Computed values

Task: estimate the GGA-PBE result for TaNb3N4 (space group Pmm2) (remark: doubtful).
Answer: harmonic average of the effective mass of holes over crystal directions 0.881 m_0

Q: What does GGA-PBEsol give for beta-NaFeO2-type ZnGeN$_2$ ((001)-plane biaxial strain: +4.5%, cell clamped out of plane)?
A: The mean nearest-neighbor separation is 1.952 angstrom, the smallest first-neighbour distance of germanium is 1.904 angstrom and the maximum first-shell bond length around germanium is 1.931 angstrom.

Task: estimate the GGA-PBE result for Ta4NiP (space group P4/mcc).
Answer: E$_{form}$ -0.5 eV per atom

Task: estimate the GGA-PBE result for LiCuO2 (space group C2/m) (at 10 GPa).
Answer: calculated smallest valence-to-conduction band gap at the same k-point 0.777 eV

Q: What does GGA-PBEsol give for CrF2 (space group P21/c) (+0.75% uniaxial strain along [100])?
A: The net magnetic moment μ is 1.3 μB per atom.

Q: What does HSE06@PBE give for ordered AlTe$_{0.5}$Se$_{0.25}$S$_{0.25}$ (space group P3m1, no. 156) (external pressure of 1 GPa)?
A: The calculated band gap E$_g$ is 1.4 eV.

Q: What does r²SCAN give for ordered Mg$_{0.5}$Hg$_{0.5}$S (space group R3m, no. 160) (under biaxial strain of -3% in the (0001) plane)?
A: The calculated band gap E$_g$ is 1.2 eV.

Task: estimate the SevenNet-0 (machine-learned potential) result for cubic perovskite BaRuO$_3$.
Answer: cell volume per atom 13 Å³/atom
Measurements on BaRuO3 (R-3m) find a volume of 13.78 Å³/atom (diffraction).